[DFT-HSE06] Cd₃ZnSe₃Te [R3m, No. 160], neutral Se on the Te site (Se_Te), 32-atom supercell, referenced to the pure elements: energy of formation = -0.47 eV
[DFT-r2SCAN] (110)-oriented AuInSn surface [F4̄3m, No. 216], d_slab = 11.7 Å: near-Fermi-level density of states (DOS, window half-width ≈ 0.2 eV) = 0.430 states/eV per atom
[SevenNet-l3i5 (machine-learned potential)] Nb₈Mn₃Fe₅ [Pm3̄m, No. 221]: cell volume per atom = 14.4 Å³ per atom
[DFT-PBEsol] magnesium tetraboride [Pnma, No. 62]: a = 5.434 angstrom, b = 4.380 angstrom, length of lattice vector c = 7.421 angstrom; vs experimental value: a = 5.464, b = 4.428, c = 7.472 Å (diffraction, on the paper's own axes)